{"formula": "rock-salt NaF", "sg": "Fm-3m", "measured": "longitudinal speed of sound = 5.66 km/s (rock salt, polycrystal), transverse speed of sound = 3.33 km/s (isotropic speed), Debye temperature = 491 K", "xc": "BEEF-vdW", "longitudinal wave velocity v_l [km/s]": 5.72, "transverse sound velocity [km/s]": 3.47, "Debye temperature θ_D [K]": 482}
{"formula": "K3NaSn3Se8 (potassium sodium tin selenide)", "sg": "P4/nbm", "xc": "PBE+D3", "calculated E_g (direct) [eV]": 1.41}
{"formula": "Rh2S3 (rhodium sulfide)", "sg": "Pbcn", "case": "structure relaxed at the r²SCAN level", "measured": "band gap = 0.8 eV (orthorhombic, thermal gap)", "xc": "PBE0", "calculated E_g (direct) [eV]": 1.81}
{"formula": "TlTaS3 (thallium tantalum sulfide)", "sg": "Pnma", "case": "structure relaxed at the r²SCAN level", "measured": "band gap = 0.78 eV (chain structure of edge-sharing double octahedra, powder, optical measurement)", "xc": "DD-RSH-CAM with spin-orbit coupling", "calculated E_g (direct) [eV]": 1.18}
{"formula": "rock-salt PbTe", "sg": "Fm-3m", "case": "on the r2SCAN+rVV10 structure", "measured": "band gap = 0.3 eV (rock-salt)", "xc": "QSGW with the vertex", "calculated energy gap [eV]": 1.21}
{"formula": "half-Heusler TiNiSb", "xc": "BLYP", "formation energy per atom [eV/atom]": -0.42}
{"formula": "millerite (NiS)", "sg": "R3m", "measured": "NiS (B8, P63/mmc): ordered moment = 1.5 μB (for Ni, 0 K)", "xc": "B3LYP", "Ni spin magnetic moment m_s [Bohr magnetons]": 1.15}
{"formula": "hexagonal HfB2", "xc": "r²SCAN", "c33 [GPa]": 468, "c44 [GPa]": 271}
{"formula": "auricupride (Cu3Au)", "measured": "volume = 13.08 Å³/atom (diffraction)", "xc": "r²SCAN", "mean atomic volume [A^3/atom]": 13.0}
{"formula": "rock-salt SmS", "sg": "Fm-3m", "case": "valence configuration includes 4f", "xc": "RPBE", "magnetic moment per atom [Bohr magnetons per atom]": 2.98}
{"formula": "CsAg5Te3", "sg": "P42/mnm", "case": "on the r2SCAN+rVV10 structure", "xc": "PBEsol-1/2", "calculated energy gap [eV]": 0.63}
{"formula": "W5B21 (tungsten boride)", "sg": "P63/m", "xc": "BLYP", "bulk elastic modulus [GPa]": 261}
{"formula": "monoclinic LiBO2", "measured": "volume = 9.26 Å³/atom (diffraction)", "xc": "r²SCAN+D4", "mean atomic volume [A^3/atom]": 9.0}
{"formula": "CdSiP2", "sg": "I-42d", "measured": "band gap = 2.1 eV (chalcopyrite, 77 K, pseudodirect)", "xc": "rev-vdW-DF2", "calculated energy gap [eV]": 1.36}
{"formula": "Na7Co2O6 (sodium cobalt oxide)", "sg": "C2/c", "xc": "revPBE+D3", "Co spin magnetic moment m_s [Bohr magnetons]": 2.35, "O spin magnetic moment m_s [Bohr magnetons]": 0.26}
{"formula": "triclinic CuWO4", "xc": "B3LYP", "c33 [GPa]": 168, "c44 [GPa]": 72.9, "c66 [GPa]": 65.9}
{"formula": "alpha-Gd", "measured": "shear modulus = 22.3 GPa (low reliability), Young's modulus = 56 GPa, Poisson's ratio = 0.254 (hcp), C11 = 66.67 GPa (hexagonal, single crystal, 298 K), C12 = 24.99 GPa (hexagonal, single crystal, 298 K), C13 = 21.32 GPa (hexagonal, single crystal, 298 K)", "xc": "optB86b-vdW", "rigidity modulus μ of the isotropic aggregate [GPa]": 23.3, "polycrystalline elastic modulus E [GPa]": 57.8, "orientation-averaged Poisson's ratio": 0.240, "c11 [GPa]": 72.2, "c12 [GPa]": 25.0, "c13 [GPa]": 16.3}
{"formula": "åkermanite (Ca2MgSi2O7)", "measured": "formation enthalpy = -3.261 eV/atom (akermanite, single crystal, 298 K)", "xc": "RPBE", "formation energy per atom [eV/atom]": -2.81}
{"formula": "wolframite-type MgWO4", "sg": "P2/c", "xc": "PBE0", "c33 [GPa]": 298, "c44 [GPa]": 75.7, "c66 [GPa]": 39.8}
{"formula": "MoOCl2", "sg": "C2/m", "xc": "r²SCAN+D3", "Mo spin magnetic moment m_s [Bohr magnetons]": 0.34}
{"formula": "rock-salt TmTe", "sg": "Fm-3m", "case": "4f electrons in the valence", "measured": "zone-centre LO phonon = 146 cm⁻¹ (IR reflectivity)", "xc": "revPBE", "remark": "the same as without the splitting, since it is a metal in revPBE", "highest vibrational frequency at Γ including longitudinal-transverse optical splitting [cm^-1]": 111}
{"formula": "NaCeP2Se6", "sg": "P21/c", "xc": "HSE06", "calculated E_g (direct) [eV]": 3.04}
{"formula": "zinc-blende InP", "sg": "F-43m", "measured": "highest zone-centre phonon = 304 cm⁻¹ (at room temperature, by Raman scattering, on a single crystal)", "xc": "r²SCAN+D3", "remark": "without LO-TO splitting", "highest phonon wavenumber at q = 0 (without LO–TO splitting) [cm^-1]": 301}
{"formula": "KH3Se2O6", "sg": "Pbcn", "case": "using the r2SCAN-rVV10 relaxed structure", "measured": "optical gap = 4.88 eV (single crystal, 293 K, optical absorption edge)", "xc": "CAM-B3LYP", "calculated E_g (direct) [eV]": 9.27}
{"formula": "PtHg2", "sg": "P4/mmm", "measured": "volume = 21.33 Å³/atom (diffraction)", "xc": "LAK", "mean atomic volume [A^3/atom]": 24.6}
{"formula": "tetragonal BiOCl", "sg": "P4/nmm", "measured": "formation enthalpy = -366.9 kJ/mol, or -1.268 eV/atom (298.15 K)", "xc": "r²SCAN", "formation energy per atom [eV/atom]": -1.42}
{"formula": "monoclinic Cu2GeS3", "xc": "r²SCAN", "mean atomic volume [A^3/atom]": 18.3}
{"formula": "CeRhIn5 intermetallic", "sg": "P4/mmm", "measured": "a = 4.656, c = 7.542 Å (single crystal, single-crystal diffraction)", "xc": "LAK", "lattice parameter a [Å]": 4.797, "c [Å]": 7.702}
{"formula": "CoP2 (cobalt phosphide)", "sg": "P21/c", "xc": "vdW-DF3-opt2", "mean atomic volume [A^3/atom]": 13.0}
{"formula": "Ir2S3 (iridium sulfide)", "sg": "Pbcn", "xc": "r²SCAN0", "calculated E_g (direct) [eV]": 2.67}
{"formula": "W", "sg": "Im-3m", "measured": "bulk modulus = 312 GPa", "xc": "PBE0", "bulk elastic modulus [GPa]": 337}
{"formula": "monoclinic KClO3", "measured": "a = 4.657, b = 5.591, c = 7.099 Å (single crystal, single-crystal X-ray diffraction, on the paper's own axes)", "xc": "revTPSS", "lattice parameter a [Å]": 4.752, "cell parameter along the b axis [Å]": 5.699, "c [Å]": 7.342, "β [deg]": 110.17}